First-principles data

BEEF-vdW gives Nb2MoZn [No. 123] a density of states within about 0.2 eV of the Fermi level of 0.530 states/eV per atom. HSE12s predicts that MnP-type PtGe [No. 62] (-3% (001) biaxial strain) has a density of states within about 0.2 eV of the Fermi level of 0.198 states/eV per atom, an energy relative to the unstrained cell of 25.18 meV/atom and a mean in-plane stress, positive in tension of -8.609 GPa. LDA+SOC gives YPd5Si [No. 123] a density of states within about 0.2 eV of the Fermi level of 0.149 states/eV per atom. HSE06 hybrid DFT gives NbTiGe [No. 139] (in the HfTiGe lattice) a density of states within about 0.2 eV of the Fermi level of 0.477 states/eV per atom. DFT-LDA gives Mo3Ni [No. 223] a density of states within about 0.2 eV of the Fermi level of 1.004 states/eV per atom, a shear modulus (Hill average) of 117.1 GPa, a Young's modulus (Hill average) of 309.2 GPa, an elastic constant C11 of 534.8 GPa, an elastic constant C12 of 162.5 GPa and an elastic constant C44 of 85.11 GPa. optB88-vdW predicts that PdSn [No. 63] has a density of states within about 0.2 eV of the Fermi level of 0.380 states/eV per atom and a mean Fermi velocity of 7.507 10⁵ m/s. HSE06 hybrid DFT gives H-phase Ti2AlC a density of states within about 0.2 eV of the Fermi level of 0.239 states/eV per atom. HSE12 predicts that InGa3AsBi3 [No. 160] has a density of states within about 0.2 eV of the Fermi level of 0.058 states/eV per atom. DFT-LDA gives D019 WIr3 [No. 194] a density of states within about 0.2 eV of the Fermi level of 0.506 states/eV per atom. MS-B86bl predicts that HfNbN2 [Pmma] has a density of states within about 0.2 eV of the Fermi level of 0.416 states/eV per atom. PBEsol+U gives Dy2CuAu [No. 225] a density of states within about 0.2 eV of the Fermi level of 4.188 states/eV per atom, a mean Fermi velocity of 0.798 10⁵ m/s, a spin polarisation near the Fermi level of -87.77 % and a largest spin moment on one atom of 4.772 μB. DFT-LDA predicts that TiCu4Al3 [No. 139] has a density of states within about 0.2 eV of the Fermi level of 0.559 states/eV per atom. OFR2 predicts that ZnAl3 [I4/mmm] has a density of states within about 0.2 eV of the Fermi level of 0.369 states/eV per atom and a mean Fermi velocity of 14.19 10⁵ m/s. GGA-PBEsol gives ZrSi2CGe2 [No. 44] (+1.5% (100) biaxial strain) a density of states within about 0.2 eV of the Fermi level of 0.324 states/eV per atom and a mean in-plane stress, positive in tension of 3.547 GPa. mBEEF gives TaRe2MoP4 [No. 156] a density of states within about 0.2 eV of the Fermi level of 0.520 states/eV per atom. optB88-vdW predicts that Heusler TaCo2Al has a density of states within about 0.2 eV of the Fermi level of 0.588 states/eV per atom, a mean Fermi velocity of 2.568 10⁵ m/s, a spin polarisation near the Fermi level of 1.11 % and a largest spin moment on one atom of 0.852 μB. In the lab, TaCo2Al (Fm-3m) shows an ordered moment of 0.75 μB (for Co).